CdAt₂ (R3̄m, rhombohedral), under 1 GPa by rVV10 → cell volume per atom 38.0 Å3/atom
fluorite-type strontium chloride by MACE-MPA-0+D3(BJ) (machine-learned potential) → cell volume per atom 28.1 Å3/atom [lab value: volume 28.23 Å³/atom (diffraction)]
pyroxene-type BiGaO₃, uniaxially strained by -2.4% along [001] by r²SCAN → cell volume per atom 13.8 Å3/atom
CdZn4Se2Te3 (R3m) by r²SCAN → cell volume per atom 27.4 Å3/atom
TaTiSi₄ (F222, orthorhombic) by MACE-MPA-0 (machine-learned potential) → cell volume per atom 14.4 Å3/atom
SrLu₂S₂H₄ (I4/mmm, tetragonal), uniaxially strained by -0.5% along [100] by r²SCAN → cell volume per atom 14.5 Å3/atom
ordered Rb₀.₆Li₀.₄I (Immm, orthorhombic) by LDA → cell volume per atom 34.9 Å3/atom
Mg2NiO3 (Immm) by OFR2 → cell volume per atom 9.1 Å3/atom
Cs₄OBrI (I4mm, tetragonal) by GGA-PBEsol → cell volume per atom 43.7 Å3/atom
Ca₂HfSe₄ (I4/mmm, tetragonal) by MACE-MPA-0 (machine-learned potential) → cell volume per atom 28.1 Å3/atom
ordered MoS₀.₅SeTe₀.₅ (R3m, rhombohedral) by MACE-MPA-0+D3(BJ) (machine-learned potential) → cell volume per atom 20.2 Å3/atom
SnGe₄Si (P3m1, trigonal) by MACE-MPA-0 (machine-learned potential) → cell volume per atom 24.7 Å3/atom